GGA-PBEsol gives Mn (elemental manganese) (P4_132) a volume of 10 Å³ per atom. As measured, Mn (I-43m) has a volume of 12.21 Å³/atom (298 K, diffraction).

PET-MAD-S 1.6 (machine-learned potential) predicts that Mg2TiSnO6 (R3) has a volume of 11 Å³ per atom.

MACE-MPA-0 (machine-learned potential) predicts that HoCoCd2Ga3 (P-4m2) has a volume of 19 Å³ per atom.

PBE+D3(BJ) predicts that Ga4TeSe3 (P3m1) has a volume of 26 Å³ per atom.

GFN1-xTB (tight binding) gives ordered InP0.5As0.5 (P-4m2) a volume of 27 Å³ per atom.

PBE+D3(BJ) predicts that ordered Mg0.5Zn0.5O (Pmn2_1) (ε_[010] = +2%, uniaxial) has a volume of 13 Å³ per atom.

GGA-PBE predicts that Co2PtNi (Pmmm) has a volume of 12 Å³ per atom.

GGA-PBEsol predicts that CaZnTe2 (R-3m) has a volume of 27 Å³ per atom.

PET-OMat-S (machine-learned potential) gives Ti3Ta5C4 (P3m1) ((0001)-plane biaxial strain: -1%) a volume of 13 Å³ per atom.

PET-OMat-S (machine-learned potential) gives Al2TaCo3 (Cm) a volume of 13 Å³ per atom.

AM05 predicts that PbBr2 (P42/mnm) has a volume of 39 Å³ per atom. Measurements on PbBr2 (Pnma) find a volume of 30.32 Å³/atom (diffraction).

PBE+D3 predicts that Al (aluminium) has a volume of 16 Å³ per atom. Measurements on it find a volume of 16.41 Å³/atom (diffraction).

GGA-PBE gives La2YAl3O9 (Cmmm) ((001)-plane biaxial strain: +3%) a volume of 11 Å³ per atom.

GGA-PBEsol gives Al3NPAs (P3m1) (-1.2% uniaxial strain along [0001]) a volume of 17 Å³ per atom.

GGA-PBEsol predicts that TaWCN (R3m) (ε_[0001] = -1.5%, uniaxial) has a volume of 11 Å³ per atom.

MEAM (force field) predicts that 3C-aluminium nitride ((111)-plane biaxial strain: +1%) has a volume of 11 Å³ per atom. Experimentally, unstrained AlN (P63mc) has a volume of 10.43 Å³/atom (diffraction).

SevenNet-l3i5 (machine-learned potential) gives SiC (P63/mmc) a volume of 9 Å³ per atom. As measured, SiC (R3m) has a volume of 10.33 Å³/atom (diffraction).

GGA-PBEsol gives MgZn2O3 (Cmc2_1) ((001)-plane biaxial strain: -3%) a volume of 11 Å³ per atom.

GGA-PBE predicts that cubic SrF2 (Fm-3m) (at 2 GPa) has a volume of 16 Å³ per atom. In the lab, SrF2 (Fm-3m) at ambient pressure shows a volume of 15.54 Å³/atom (diffraction).

EAM (force field) predicts that TiMo5 (P4/mmm) (ε_[100] = -2%, uniaxial) has a volume of 16 Å³ per atom.

DFT-LDA gives B20 RuGe a volume of 14 Å³ per atom.

PET-OMAD-S (machine-learned potential) gives AsTe (F-43m) a volume of 35 Å³ per atom.

GGA-PBEsol predicts that ZrBeSi (P63/mmc) has a volume of 14 Å³ per atom.

GGA-PBE predicts that TiN (titanium(III) nitride) (P6_3/mmc) has a volume of 10 Å³ per atom. Measurements on TiN (Fm-3m) find a volume of 9.49 Å³/atom (diffraction).

r²SCAN gives HfTiVN3 (I4mm) (-1.2% biaxial strain in the (001) plane) a volume of 10 Å³ per atom.

PET-MAD-S 1.6 (machine-learned potential) predicts that ordered Cs0.75Rb0.25F (Cmmm) (ε_[100] = +0.75%, uniaxial) has a volume of 26 Å³ per atom.

PBE+D3(BJ) predicts that CdSe (P63/mmc) has a volume of 23 Å³ per atom. Experimentally, CdSe (P63mc) has a volume of 28.05 Å³/atom (diffraction).

GFN1-xTB (tight binding) predicts that ordered Sn0.375Ge0.625 (P3m1) (ε_[1-100] = +2%, uniaxial) has a volume of 27 Å³ per atom.

GGA-PBEsol predicts that KScSn2O6 (P4/mmm) (at 4 GPa) has a volume of 12 Å³ per atom.

GGA-PBE predicts that YScAl4N6 (Cm) (+1.5% biaxial strain in the (001) plane) has a volume of 10 Å³ per atom.

Stillinger-Weber (force field) predicts that ordered Cd0.5Zn0.5S (P3m1) ((10-10)-plane biaxial strain: +2.4%) has a volume of 23 Å³ per atom.

DFT-LDA gives SnMoO5 (Amm2) (pressure: 5 GPa) a volume of 13 Å³ per atom.